{"formula": "Fe2Ag2TeS3", "sg": "C2", "xc": "DFT-LDA", "remark": "not the ground state; doubtful", "calculated VBM–CBM gap [eV]": 0.00}
{"formula": "NbV5C2N4", "sg": "Amm2", "case": "at the lattice parameters of Ta5NbC2N4", "xc": "HSE", "calculated VBM–CBM gap [eV]": 0.00}
{"formula": "As2GeO5", "sg": "Cmc21", "xc": "SG4", "calculated VBM–CBM gap [eV]": 2.22}
{"formula": "orthorhombic lanthanum gallium oxide", "sg": "Pnma", "expt.": "band gap 4.4 eV", "xc": "DD-RSH-CAM", "calculated VBM–CBM gap [eV]": 6.77}
{"formula": "tin(IV) oxide", "sg": "I4/m", "case": "at the lattice parameters of PbO2", "expt.": "SnO2 (P42/mnm): band gap 3.6 eV (n-type)", "xc": "DSH", "calculated VBM–CBM gap [eV]": 3.94}
{"formula": "8H-SiC", "sg": "P63mc", "expt.": "band gap 2.86 eV (8H, indirect, exciton gap)", "xc": "PBEsol+D3", "calculated VBM–CBM gap [eV]": 1.64}
{"formula": "Hg3ZnSe2Te2", "sg": "Pmm2", "xc": "HSEsol", "calculated VBM–CBM gap [eV]": 0.18}
{"formula": "intermetallic ScYPtGa", "sg": "Amm2", "xc": "DFT-LDA", "calculated VBM–CBM gap [eV]": 0.00}
{"formula": "tantalum ruthenium silicide (TaRu3Si2)", "sg": "P4/mmm", "xc": "HSE", "calculated VBM–CBM gap [eV]": 0.00}
{"formula": "intermetallic SrTiIrIn", "sg": "F-43m", "xc": "r2SCANh", "calculated VBM–CBM gap [eV]": 1.07}
{"formula": "Hg3Sb2AsP3", "sg": "P31m", "xc": "HSE06+D3(BJ)", "remark": "doubtful: it relaxed to a cell whose proportions differ from the given one's by over 8%", "calculated VBM–CBM gap [eV]": 0.00}
{"formula": "Zn2Cu4SiGeSe5S3", "sg": "P1", "xc": "HSE12", "calculated VBM–CBM gap [eV]": 2.04}
{"formula": "manganese cobalt phosphide (MnCoP4)", "sg": "P2/m", "case": "at the lattice parameters of MnRuP4", "xc": "GGA-PBEsol", "calculated VBM–CBM gap [eV]": 0.00}
{"formula": "intermetallic TiAl4", "sg": "I4/m", "xc": "SOGGA", "calculated VBM–CBM gap [eV]": 0.00}
{"formula": "RbO2Cl", "sg": "Cmcm", "xc": "HSE", "calculated VBM–CBM gap [eV]": 4.28}
{"formula": "tantalum titanium nitride (TaTiN2)", "sg": "Pmn21", "xc": "HSE", "calculated VBM–CBM gap [eV]": 0.00}